Calculated properties

Ba$_3$InO (Pm$\bar{3}$m) (under biaxial strain of +3% in the (001) plane, other dimensions fixed) was studied in DFT-HSE06, where its calculated band gap equals 0.00 eV.

SnCdS2 (P3m1) was studied in AM05, where its calculated band gap equals 0.91 eV.

In$_2$Si$_4$O$_{11}$ (P$\bar{1}$) was studied in DFT (LDA), where its calculated band gap equals 2.13 eV.

Within DFT-HSE06, Ba2La4S5O3 (Cm) is found to have a calculated band gap of 3.32 eV.

NbRh$_5$ (Cmmm) was studied in DFT-HSE06, where its calculated band gap equals 0.00 eV.

Within DD-r2SCANH, Cs2NaRhI4Br2 (C2/m) (on the lattice of Rb2NaRhI4Br2) is found to have a calculated band gap of 3.10 eV.

Within r2SCAN+SOC, Ti$_5$Ru (Cmmm) is found to have a calculated band gap of 0.00 eV.

La$_2$Ir$_2$Ni (Immm) (under biaxial strain of +3% in the (001) plane) was studied in DFT-HSE06, where its calculated band gap equals 0.00 eV.

AuCu$_4$Sn (F$\bar{4}$3m) was studied in WC, where its calculated band gap equals 0.00 eV.

CoRh$_2$Pd (I$\bar{4}$m2) was studied in SCAN, where its calculated band gap equals 0.00 eV.

Within HISS, TiV2S4Se2 (P-3m1) is found to have a calculated band gap of 0.00 eV.

Within HISS, D022 HfAl$_3$ (I4/mmm) is found to have a calculated band gap of 0.00 eV.

Within HSE03, V$_2$Co (I4/mcm) is found to have a calculated band gap of 0.00 eV.

Within DFT-HSE06, Mg$_4$Cd$_2$TeSe$_5$ (P1) (-1% uniaxial strain parallel to [001]) is found to have a calculated band gap of 2.67 eV.

Within HLE17, ordered KSe$_{0.5}$S$_{0.5}$ (P6$_3$mc) (under biaxial strain of +1.5% in the (0001) plane) is found to have a calculated band gap of 2.00 eV.

Ga$_4$AlPN$_3$Sb (Cm) was studied in DFT-r2SCAN, where its calculated band gap equals 0.00 eV.

CsLi$_2$F$_3$ (Immm) was studied in DFT-HSE06, where its calculated band gap equals 9.25 eV.

Within GW (G₀W₀@r2SCAN), In2GaAl3P6 (C222) is found to have a calculated band gap of 2.25 eV.

AgInTe$_2$ (P$\bar{4}$m2) was studied in DFT-HSE06, where its calculated band gap equals 0.66 eV. Measurements on AgInTe2 (I-42d) find a band gap of 0.95 eV (photoconductivity).

Within DFT-r2SCAN, HgZn3SeTe3 (Pmm2) (+2.25% shear strain between [100] and [010]) is found to have a calculated band gap of 0.80 eV.

Cu$_2$GeSTe$_2$ (Imm2) was studied in DFT-PBEsol, where its calculated band gap equals 0.00 eV.

Within SCAN, PdAl (P2$_1$3) is found to have a calculated band gap of 0.00 eV.

Cu$_2$AlBSe$_4$ (I$\bar{4}$) (-1.5% uniaxial strain parallel to [001]) was studied in DFT-HSE06, where its calculated band gap equals 2.60 eV.

Within DFT-PBEsol, Sr2GeO4 (Ama2) (-2% biaxial strain in the (010) plane) is found to have a calculated band gap of 3.18 eV.